Simulation summary

Formula & Symmetry & Case & Functional & Average volume per atom [Å³/atom] & expt. \\
\hline
MoW$_2$HfN$_4$ & #187 & - & GGA-PBEsol & 10.3 & - \\
MoTi$_5$N$_6$ & #12 & under uniaxial strain of -1.2% in the [001] direction & GGA-PBEsol & 9.3 & - \\
antifluorite Mg2Sn & Fm-3m & - & r2SCAN meta-GGA & 25.6 & volume 25.73 Å³/atom (diffraction) \\
chalcopyrite CuBS$_2$ & - & - & MACE-MPA-0 (machine-learned potential) & 14.3 & - \\
SnTiPb$_2$O$_6$ & #25 & -0.75% (100) biaxial strain & MACE-MPA-0 (machine-learned potential) & 13.6 & - \\
zinc silicon nitride & #156 & under uniaxial strain of +1.6% in the [1$\bar{1}$00] direction & GGA-PBEsol & 10.5 & - \\
ZnHg$_2$Pd & #25 & +3% (001) biaxial strain & optB88-vdW & 19.3 & - \\
Bi2Pd & I4/mmm & - & r2SCAN+rVV10 & 24.7 & volume 24.46 Å³/atom (diffraction) \\
RuHfPb$_2$O$_6$ & #225 & under uniaxial strain of +1.5% in the [110] direction & GGA-PBEsol & 13.0 & - \\
SnC$_7$ & #215 & - & GGA-PBEsol & 8.0 & - \\
Mg3CdO4 & Pm-3m & +1% biaxial strain in the (001) plane & PET-OMAD-S (machine-learned potential) & 10.7 & - \\
K$_{4}$ZnAsP & R3m, No. 160 & +1.5% uniaxial strain along [11-20] & GGA-PBEsol & 34.8 & - \\